Calculated properties

Mg₃SnSe₄ (Pm3̄m) | PBE | formation energy per atom: -0.96 eV/atom
PdNiAlBi(100) surface (Pmn2₁), 6.3 Å thick film | PET-OMat-S (machine-learned potential) | surface formation energy: 0.90 J/m2
KFeCl₃(001) surface (Pnma), 7.1 Å thick film | PBEsol | CBM depth below vacuum: 3.89 eV
wurtzite MgTe(112̄0) surface, 13.8 Å thick film | HSE06 | valence band maximum below the vacuum level: 6.41 eV
As2Te3 (C2/m), sheet, 4 layers | r²SCAN+D3(BJ) | CBM depth below vacuum: 4.33 eV
TaW, (010) film, about 9 Å thick ({110} on the underlying cubic axes), with Nb for the outermost Ta | PBE | E_vac − EF: 4.63 eV
tetragonal LiBO₂(110) surface, 8.9 Å thick film | rSCAN | theoretical Eg (direct): 6.519 eV; vs expt.: bulk LiBO2 (P21/c): optical gap = 7.56 eV (vacuum-UV transmission cutoff)
Cu₃In₂AlO₆(100) surface (C2/m), 10.1 Å thick film | PBEsol | average nearest-neighbor distance: 1.878 Å | slab thickness d between the centres of the outermost atoms: 8.523 Å | minimum interatomic distance: 1.784 Å
ordered W₀.₇₅Mo₀.₂₅S₂ (Cm), isolated sheet, 1 ML | PBE+D3(BJ) | average nearest-neighbor distance: 2.408 Å | vertical distance between the top and bottom atoms: 3.148 Å | lattice parameter along the a axis: 5.470 Å | lattice parameter b: 6.315 Å
ordered Zr₀.₅Ti₀.₅Si (P2₁/m) | PBEsol | incompressibility: 152 GPa
CuPt-ordered InGaSb2 (R3m), Cd substituting for In, 1 in 7 | PBE | lattice parameter along the a axis: 4.526 Å | unit-cell edge length c: 22.40 Å | doped-site bond distance d_avg, averaged over the 4 nearest neighbours: 2.805 Å | relative change in volume per atom: -0.543 %
edgarbaileyite (Hg₆Si₂O₇) | PBEsol (remark: doubtful) | theoretical largest Eg near the Fermi energy: 1.333 eV | theoretical highest occupied to lowest unoccupied eigenvalue gap: 1.333 eV
LaNdO3 (P3m1) | HSE06 | net spin moment: 0.60 μB/atom
InBiPCl (R3m), isolated sheet, 1 ML | SevenNet-l3i5+D3(BJ) (machine-learned potential) | formation energy per atom: -0.28 eV/atom
ordered CdTe₀.₇₅Se₀.₂₅ (P4̄3m) | HSE06 | theoretical band gap: 1.30 eV
NaCrO₂ (C2/m), neutral oxygen interstitial (Oᵢ), 32-atom simulation cell, with respect to the elemental phases | PBEsol | formation energy: 1.97 eV
Sn5Ge (P1) | PBEsol | lattice parameter along the a axis: 4.531 Å | lattice parameter b: 7.848 Å | unit-cell edge length c: 11.96 Å
NbO₂ (P6₃/mmc), isolated sheet, 3 monolayers | LDA | electronic DOS in a window of about ±0.2 eV centered on the Fermi energy: 0.724 states/eV per atom
InBr (Cmcm), isolated sheet, 1 ML | vdW-DF2 | CBM depth below vacuum: 2.69 eV
Al₃B₂P₂As₃(112̄0) surface (R3m), 5.6 Å thick film | PBE | E_vac − EF: 4.81 eV
SnS₂, neutral vacancy on the tin sublattice (V(Sn)) in a sheet, 36-atom supercell | r2SCAN | CBM depth below vacuum: 5.18 eV
YScAlN3 (P3m1) | PBE | lattice parameter along the a axis: 3.209 Å | unit-cell edge length c: 7.774 Å
orthorhombic tridymite (SiO₂) (C222₁), (110) surface, 13.2 Å thick film | HSE06@PBE | valence band maximum below the vacuum level: 7.89 eV; vs expt.: SiO2 (amorphous): ionisation energy = 9.4 eV
Y₃SbAs₂ (Immm) | r2SCAN (remark: doubtful: it includes the strain energy of another functional's geometry) | formation energy per atom: -1.67 eV/atom